Computed values

At the PET-OMAD-S (machine-learned potential) level, Cd₄S₃Te (space group P3m1, No. 156) shows a volume of 26.9 Å³/atom. At the rVV10 level, Hf₂S₃Te (space group P3m1, No. 156) shows a bulk modulus of 36 GPa. According to PBEsol+D3(BJ), CdBeZn₂S₄ (space group P3m1, No. 156) (+2.25% shear strain between [1-100] and [0001]) has an energy relative to the unstrained cell of 0.722 meV/atom and a shear stress of 0.552 GPa. At the DFT-PBEsol level, SrAg₂Y (space group Fm3̄m, No. 225) shows an energy of formation of -0.21 eV/atom. At the optB86b-vdW+SOC level, VSnS₂Se₂ (space group P3̄m1, No. 164) shows a computed band gap of 0.00 eV. At the DFT-PBEsol level, LiIn₃Sb₂Te₂ (space group P4̄m2, No. 115) (remark: without LO-TO splitting) shows a top optical phonon of 332 cm-1. At the DFT-r2SCAN level, PbWO4 (space group Cmcm) (remark: without LO-TO splitting) shows a top optical phonon of 889 cm-1. Experimentally, PbWO4 (scheelite, I41/a) has a highest zone-centre phonon of 906 cm⁻¹ (300 K, Raman scattering). According to MACE-MPA-0 (machine-learned potential), Ca₃Sc₂O₆ (space group I4/mmm, No. 139) has an energy of formation of -3.22 eV/atom. According to DFT-r2SCAN, BaMnNiSbAs (space group C2221) has a volume of 23.6 Å³/atom. At the DFT-r2SCAN level, Co₂VSi₃ (space group P4̄m2, No. 115) (remark: without LO-TO splitting) shows a top optical phonon of 403 cm-1. At the PBEsol+DMFT level, SrRu₂SiAs (space group I4mm, No. 107) shows a largest lasting moment of a d shell in the paramagnet of 0.069 μB, a largest instantaneous moment of a d shell of 1.420 μB and a mass enhancement of the quasiparticles of 1.111. According to PET-OMat-S (machine-learned potential), InSiCN (space group P3m1, No. 156) has a bulk modulus of 157 GPa.